Calculated properties

DFT-PBEsol predicts that tetragonal ErOF (erbium oxyfluoride) [P4/nmm, tetragonal] has a magnetization M of 1.00 Bohr magnetons per atom.
Experimentally, unstrained NiMn (Pm-3m) has a volume of 13.23 Å³/atom (diffraction). MEAM (force field) predicts that B2 NiMn [Pm-3m, cubic] (+4.5% uniaxial strain parallel to [001]) has a cell volume per atom of 11.5 Å^3/atom.
TPSS predicts that trigonal ordered Sn0.25Ge0.125Si0.625 [P3m1, trigonal] (+1.6% biaxial strain parallel to (0001)) has a density of electronic states g(E) within roughly 0.2 eV on either side of the Fermi level of 0.070 states/eV per atom, a strain-induced change in total energy of 5.774 meV/atom and an average in-plane stress (tensile positive) of 2.398 GPa.
evGW@r2SCAN gives tetragonal Cu3AgCl4 [I-42m, tetragonal] (-0.8% biaxial strain parallel to (001)) a calculated smallest valence-to-conduction band gap at the same k-point of 2.192 eV.